Computed values

Measurements on unstrained V3Ge (Pm-3n) find a band gap of 0 eV (a metal, no gap). According to hybrid DFT (HSE06), A15 V3Ge (Pm-3n, cubic) (-2.4% axial strain in the [110] direction) has a calculated energy gap of 0.0 eV.
According to DFT-PBEsol, BiInSr (P3m1, trigonal) has a C33 of 31.74 GPa, a C44 of 22.69 GPa, an isotropic Poisson ratio (VRH) of 0.325, a v_L (polycrystal) of 2.683 km/s, an isotropic aggregate V_S of 1.366 km/s and a Debye characteristic temperature from elastic data of 140.9 K.
According to DFT-PBEsol, MnCdZnO3 (P-3m1) (on the lattice of MgCdZnO3) has a near-Fermi-level density of states (DOS, window half-width ≈ 0.4 eV) of 0.257 states/eV per atom, a spin polarization P close to the Fermi level of 89.70 % and a largest single-site spin moment (m_max) of 4.199 μ_B.
At the DFT (r2SCAN) level, Ga2Au2Ba (I4/mmm, tetragonal) shows an enthalpy of formation of -0.6 eV/atom.
At the DFT-PBEsol level, PbCd4S4Se (R3m, rhombohedral) (remark: without LO-TO splitting) shows a highest-frequency Γ mode without LO–TO splitting of 297 cm⁻¹.
According to hybrid DFT (HSE06), Ir7Fe (Fm-3m, cubic) (remark: not the ground state; without LO-TO splitting) has a highest-frequency Γ mode without LO–TO splitting of 216 cm⁻¹.
According to DFT (r2SCAN), Al4NbZr (F-43m, cubic) ((001)-plane biaxial strain: +1%, cell clamped out of plane) (remark: without LO-TO splitting) has a highest-frequency Γ mode without LO–TO splitting of 509 cm⁻¹.
According to SG4, RuTa5 (Cmmm, orthorhombic) has a cell volume per atom of 17 Å3/atom.
At the DD-RSH-CAM level, ScPOTeSe2 (P1, triclinic) (in the unit cell of AlPOTeSe2) shows a calculated energy gap of 2.0 eV.
According to rVV10, Mo3Te5Se (R3, rhombohedral) (remark: doubtful: the gap is so narrow that the bands may be inverted) has a hole conductivity effective mass (directional harmonic mean) of 0.548 m₀.
At the r2SCAN+D3(BJ) level, SnCdSeTe (P3m1, trigonal) shows a unit cell dimension a of 4.286 Å, a lattice parameter c of 16.36 Å, a theoretical density of 5.586 g/cm³ and an average nearest-neighbor distance ⟨d_NN⟩ of 2.772 Å.
At the rVV10 level, WVS4 (Amm2, orthorhombic) shows a cell volume per atom of 18 Å3/atom.